PBE run on WTi2VO8 [Pmmm], -1.5% uniaxial strain along [100] finished: V/N = 10.8 Å³/atom
PBEsol run on Ba₂BiNbO₆ [P4/mmm] finished: V/N = 15.8 Å³/atom
PBE run on NaGe3P3 [Pmc21] finished: lattice parameter a = 3.670 Å, unit-cell parameter b = 8.500 Å, unit cell dimension c = 10.53 Å, ρ_calc = 3.373 g/cm³, average nearest-neighbor distance ⟨dNN⟩ = 2.461 Å, minimum distance from P to its nearest neighbors = 2.349 Å; vs experiment: a = 3.628, b = 8.407, c = 10.332 Å (93 K, diffraction, on the paper's own axes)
PBE run on TaVS5 [I4mm], at 1 GPa finished: density of states within about 0.2 eV of the Fermi energy = 0.561 states/eV per atom
PBE+rVV10L run on rock salt indium(III) nitride finished: V/N = 12.9 Å³/atom; vs experiment: InN (P63mc): volume = 15.39 Å³/atom (diffraction)
PBE run on RbAgI2 [P-3m1] finished: E_f = -0.89 eV per atom
rigid-ion Morse (force field) run on α-quartz GeO2 [P3221] finished: V/N = 16.6 Å³/atom; vs experiment: volume = 13.53 Å³/atom (diffraction)
PBEsol run on hcp titanium, +1.6% biaxial strain in the (0001) plane finished: V/N = 17.0 Å³/atom; vs experiment: unstrained Ti (P63/mmc): volume = 17.66 Å³/atom (diffraction)
LDA run on Cs2Ge2Cl3Br3 [Cm], +2.4% biaxial strain in the (001) plane finished: lattice parameter a = 7.677 Å, unit-cell parameter b = 7.657 Å, unit cell dimension c = 10.50 Å, ρ_calc = 4.076 g/cm³, average nearest-neighbor distance ⟨dNN⟩ = 2.751 Å, minimum distance from Cs to its nearest neighbors = 3.674 Å
optB86b-vdW run on Li₉NP₂ [R-3m], +3% biaxial strain in the (10-10) plane finished: calculated Eg = 0.98 eV
PBEsol run on Sn2HfTiO6 [Amm2] finished: hole effective mass (harmonic mean over directions) = 0.488 m₀
PET-OMat-S (machine-learned potential) run on NbSe2, sheet (remark: without LO-TO splitting) finished: highest Γ-point phonon frequency = 283 cm-1
PBE run on GeMg₂O₆Si [R3] finished: conduction-band effective mass = 0.39 m₀
PET-MAD-S 1.6 (machine-learned potential) run on InAuSb2 [R3m] finished: stiffness matrix element C44 = 7.67 GPa, Poisson's ratio (Hill) = 0.429, polycrystalline longitudinal elastic wave velocity vl = 2.919 km/s, isotropic aggregate VS = 1.026 km/s, Debye temperature (elastic) = 109.6 K
PBEsol run on Hf₂O₈TiZr [Pm], -1.5% biaxial strain in the (001) plane finished: calculated Eg = 3.13 eV
r²SCAN run on B2NAs [Pmm2] finished: calculated Eg = 0.77 eV
PBE run on O₄SiSn [C2], +1.5% biaxial strain in the (100) plane finished: calculated Eg = 2.81 eV
PBEsol run on calcium thioaluminate [Fd-3m] finished: stiffness matrix element C44 = 31.89 GPa, Poisson's ratio (Hill) = 0.408
r²SCAN run on Bi₂CaMg₂ [P-3m1] finished: E_f = -0.70 eV per atom
PBE run on IrSi₂Ta [Pmn2₁] finished: lattice parameter a = 4.126 Å, unit-cell parameter b = 5.602 Å, unit cell dimension c = 5.029 Å, ρ_calc = 12.27 g/cm³, average nearest-neighbor distance ⟨dNN⟩ = 2.543 Å, minimum distance from Si to its nearest neighbors = 2.520 Å
mBJ run on Cs3Bi [Fm-3m], on the lattice of Cs3Sb finished: conduction-band effective mass = 0.21 m₀
PET-MAD-S 1.6 (machine-learned potential) run on Cd₂SeTe [Cm], +3% uniaxial strain along [010] finished: V/N = 32.3 Å³/atom
LDA run on CsCl-type MnV finished: density of states within about 0.2 eV of the Fermi energy = 0.350 states/eV per atom, average Fermi velocity = 5.430 10⁵ m/s, GH = 130.1 GPa, E_Hill = 338.9 GPa, stiffness matrix element C11 = 558.3 GPa, stiffness matrix element C12 = 150.5 GPa
HSE06@PBE run on thallium bismuth sulfide [R-3m], at 1 GPa finished: calculated Eg = 0.79 eV; vs experiment: TlBiS2 (R-3m) at ambient pressure: band gap = 0.4 eV